GGA-PBE gives monoclinic SnHf3O8 [C2/m] an E_f of -3.06 eV per atom.
GGA-PBEsol gives hexagonal KLiTe2 [P6_3/mmc] (under 3 GPa) a relative volume change of -12.07 %.
DFT-LDA gives monoclinic Mg3CdO4 [Cm] an electron effective mass m* of 0.29 mₑ.
HSE06@PBE predicts that trigonal GeSb4Te7 (ε_biax = -1% in the (0001) plane) (remark: doubtful: the step to a band edge, which was taken from another method's bands, may not hold here) has a theoretical min. direct gap of 0.280 eV.
SevenNet-l3i5 (machine-learned potential) gives tetragonal Pb2TiZrO6 [P4/mmm] a lowest zone-center optical phonon frequency (negative if imaginary) of -291.6 1/cm.
GGA-PBEsol predicts that Co2Ni3Cu3 [P4mm] (+1% biaxial strain in the (110) plane) has an average volume per atom of 10.8 Å³ per atom.
DFT-LDA gives orthorhombic SnCd3Se3Te [Pmmm] an average volume per atom of 23.8 Å³ per atom.
revPBE predicts that hexagonal-diamond Ge [P6_3/mmc] has an average volume per atom of 24.4 Å³ per atom. Measurements on Ge (Fd-3m) find a volume of 22.64 Å³/atom (298 K, diffraction).
PET-MAD-S 1.6 (machine-learned potential) gives zinc-blende InN (ε_biax = -1.6% in the (001) plane) a lowest zone-center optical phonon frequency (negative if imaginary) of 459.4 1/cm.
PET-OMAD-S (machine-learned potential) gives tetragonal Ba2CaWO6 [I4/m] (ε_biax = -3% in the (110) plane) an E_strained − E_unstrained of 23.15 meV/atom and an average in-plane stress (tensile positive) of -9.024 GPa.
GGA-PBEsol gives monoclinic Ti7C2N5 [C2/m] (C2/m atomic arrangement with 52% mixed pairs) an average volume per atom of 9.5 Å³ per atom.
GGA-PBEsol predicts that cubic La2CoTiO6 [Fm-3m] (remark: not the ground state; doubtful: it includes the strain energy of another functional's geometry) has an E_f of -2.81 eV per atom.